DFT results

Calculations on 6H-SiC [P63mc] with r²SCAN yield a theoretical direct band gap of 3.555 eV. Measurements on SiC (3C, F-43m) find a smallest direct gap of 6.0 eV (298 K). With r²SCAN+D3(BJ), we obtain for Ga3N2P [I-4m2] a theoretical direct band gap of 0.417 eV. Calculations on strontium aluminosilicate [P-3] (same cell size and shape as BaAl2Si2O8) with WC yield a theoretical direct band gap of 4.798 eV. With DD-RSH-CAM, we obtain for CaTa2O6 [P4/mmm] (on the lattice of SrTa2O6) a theoretical direct band gap of 5.064 eV. Calculations on SnBiTe3 [R-3] with r²SCAN+D3(BJ) yield a theoretical direct band gap of 0.432 eV. With LDA+SOC, we obtain for FrGaO2 [I-42d] a theoretical direct band gap of 2.697 eV. With TM, we obtain for Sr2AuAs [Fm-3m] a theoretical direct band gap of 0.851 eV. With r²SCAN, we obtain for CuCd2GaSe4 [I-4] (under biaxial strain of -3.6% in the (110) plane) a theoretical direct band gap of 0.473 eV. Calculations on half-Heusler ScRhTe (under biaxial strain of +1.5% in the (001) plane) with rev-vdW-DF2 yield a theoretical direct band gap of 0.166 eV. Calculations on In2PbI6 [R3] with r²SCAN+rVV10 yield a theoretical direct band gap of 1.396 eV. With LDA, we obtain for MgCdGa4O8 [F-43m] a theoretical direct band gap of 2.356 eV. Calculations on GeAs2Te4 [R-3m] (under biaxial strain of +2.4% in the (0001) plane) with GW (G₀W₀@r²SCAN) (remark: doubtful) yield a theoretical direct band gap of 0.381 eV. Calculations on Ag2CdGeSe2Te2 [Fmm2] with HSE06 yield a theoretical direct band gap of 0.472 eV. Calculations on Rb2PdO2 [Cmc2_1] with r²SCAN+D3(BJ)-ATM yield a theoretical direct band gap of 1.553 eV. With AM05, we obtain for AlB2P2As [I-4m2] (+1% biaxial strain in the (001) plane) a theoretical direct band gap of 0.559 eV. Calculations on In2SSeTe [Cm] with HSE06 yield a theoretical direct band gap of 1.311 eV. With evGW0@r²SCAN, we obtain for tetragonal silicon disulfide (under biaxial strain of -0.8% in the (001) plane) a theoretical direct band gap of 4.866 eV. Calculations on BaSrSc4S4Se4 [C222] (pressure: 4 GPa) with HSE06 yield a theoretical direct band gap of 3.097 eV. Calculations on Zr2SnSe6 [P-3m1] with HSE06+D3(BJ) yield a theoretical direct band gap of 1.573 eV. With HSE06, we obtain for Al2PSb [R3m] (pressure: 4 GPa) a theoretical direct band gap of 1.220 eV. With PBEsol, we obtain for ZnS [P3m1] (+1% biaxial strain in the (10-10) plane) a theoretical direct band gap of 1.985 eV. As measured, unstrained ZnS (β, F-43m) has a band gap of 3.6 eV (0 K). With GW (G₀W₀@r²SCAN), we obtain for lithium aluminum disulfide [I-42d] a theoretical direct band gap of 5.390 eV. With LC-ωPBE, we obtain for ZrTi2Ni3Si3 [P3m1] (+1.5% biaxial strain in the (0001) plane) a theoretical direct band gap of 5.618 eV. With r²SCAN+SOC, we obtain for In3Ga3Sb2P4 [Cm] (under biaxial strain of +0.8% in the (001) plane) a theoretical direct band gap of 0.344 eV. With PBEsol, we obtain for SrZnAs [C2/m] (same cell size and shape as SrZnP) a theoretical direct band gap of 0.909 eV. Calculations on CsMgBeF5 [P1] with WC yield a theoretical direct band gap of 6.259 eV. Calculations on 3R-gallium selenide (+4.5% shear, axes [11-20] and [1-100]) with evGW@r²SCAN yield a theoretical direct band gap of 2.457 eV. In experiments on unstrained GaSe (R3m), the band gap is 2.1 eV (Photoluminescence). Calculations on Ag2CdSiSe3Te [Cm] (under biaxial strain of -3% in the (100) plane) with LDA (remark: doubtful: the gap is so narrow that the bands may be crossed or inverted) yield a theoretical direct band gap of 0.119 eV. Calculations on HfPtS2Se2 [P3m1] with HSE06+D3(BJ) yield a theoretical direct band gap of 1.877 eV. With HSE06, we obtain for Al2B3N5 [I-4m2] a theoretical direct band gap of 4.656 eV. With B1WC, we obtain for Cu2Tl2Se3S [C2] (at 4 GPa) (remark: doubtful: the k-mesh, or the interpolation on it, may be too coarse) a theoretical direct band gap of 0.356 eV. With DD-r²SCANH, we obtain for ZrAuAl [F-43m] a theoretical direct band gap of 0.889 eV.